Calculated properties

antiferroelectric orthorhombic lead hafnium oxide, compare: mixture / LDA / LDA-calculated energy gap: 2.62 eV [experimental value: band gap 3.4 eV (perovskite, optical measurement)]